DFT results

| formula | symmetry | case | method | remark | theoretical direct band gap [eV] | expt. |
|---|---|---|---|---|---|---|
| Cd3PbS3Se | P3m1 | - | r2SCAN | - | 1.500 | - |
| Mg2Cd2STe3 | Pmm2, no. 25 | - | HSE06@PBE | - | 1.871 | - |
| InAl2As3 | P3m1, no. 156 | +2.4% uniaxial strain along [0001] | GW (G₀W₀@PBE) | - | 1.093 | - |
| half-Heusler TiPtGe | F-43m | - | HSE06 | - | 2.661 | - |
| GaF3 | R-3c | - | PBE0 | - | 7.820 | band gap = 9.8 eV |
| TlBiBr4 | Cmmm, no. 65 | - | HSE06@PBE | - | 1.838 | - |
| wurtzite SiGe | P63mc | - | HSE06 | - | 1.115 | - |
| cadmium dichloride | - | two-dimensional crystal, +0.8% biaxial strain in its plane | PBEsol | - | 3.958 | - |
| TaMo2ReS8 | Pmm2 | +2% biaxial strain in the (010) plane | LDA | - | 1.130 | - |
| gallium mononitride | - | +2.4% biaxial strain in the (11-20) plane | r2SCAN | - | 1.872 | unstrained GaN (wurtzite, P63mc): band gap = 3.4 eV (at Γ) |
| alpha-tellurium(IV) oxide | P4_12_12, no. 92 | +3% biaxial strain in the (100) plane | PBE | - | 2.974 | unstrained TeO2 (alpha-TeO2 (paratellurite), P41212): smallest direct gap = 3.79 eV (powder, diffuse reflectance spectroscopy) |
| MgZn6Se7 | R3m | - | PBE+D3(BJ) | - | 1.422 | - |
| Hf4Se7Te | Cm | - | LAK | - | 0.479 | - |
| NaN3 | C2/m | at 1.5 GPa | GLLB-SC | - | 6.883 | - |
| InCu7O4 | P2/m, no. 10 | - | PBEsol | doubtful: the gap is so narrow that the bands may be crossed or inverted | 0.562 | - |
| ordered Hf0.5Zr0.5O2 | P-4m2, no. 115 | -1.6% uniaxial strain along [001] | HSE06@PBE | - | 6.254 | - |